DFT results

Compound	Symmetry	Case	lab value	Method	Volume [A^3/atom]
stannite-type InMn2CuSe4	I-42m	+1% uniaxial strain parallel to [110]	-	MACE-MPA-0 (machine-learned potential)	25.7
mercury telluride	P42/mnm	-	HgTe (F-43m): volume = 33.50 Å³/atom (diffraction)	Stillinger-Weber (force field)	36.3
SnPt6Co	P4/mmm	(001) biaxial strain, ε = +2%	-	PET-OMat-S (machine-learned potential)	15.9
CuPt12Re3	P4/mmm	-	-	PET-OMat-S (machine-learned potential)	15.3
Ni3Co6NbTi2	R3m	(11-20) biaxial strain, ε = +0.5%	-	HSE06	11.4
RuSrTeO6	P-31c	-	-	r2SCAN	14.2
Ga2AuRuLa	P4/nmm	-	-	PBEsol	19.5
C5H8F4N2O	C2/c	(001) biaxial strain, ε = +1.5%	unstrained C5H8F4N2O (C2/c): volume = 9.04 Å³/atom (93 K, diffraction)	r2SCAN+D3(BJ)	8.8
In5Au3Ag3Cu	P3m1	-	-	PBEsol	21.1
Al5Ni2Hf	I4/mmm	-	-	PBEsol	14.2
Hg2CdMgTe4	I-42m	-	-	r2SCAN	35.0
AlIn5P5Sb	P3m1	-1% uniaxial strain parallel to [1-100]	-	PBEsol	25.8
Al5Mn2Lu	I4/mmm	-	-	r2SCAN	16.0
Y3Pd2In3	P-62m	-1.6% biaxial strain in the (0001) plane	-	rMS-RPBEl	23.3
Mg7CdS6Se2	P3m1	-	-	SevenNet-l3i5 (machine-learned potential)	24.4
Zr6CSn	R-3	-	-	r2SCAN	21.0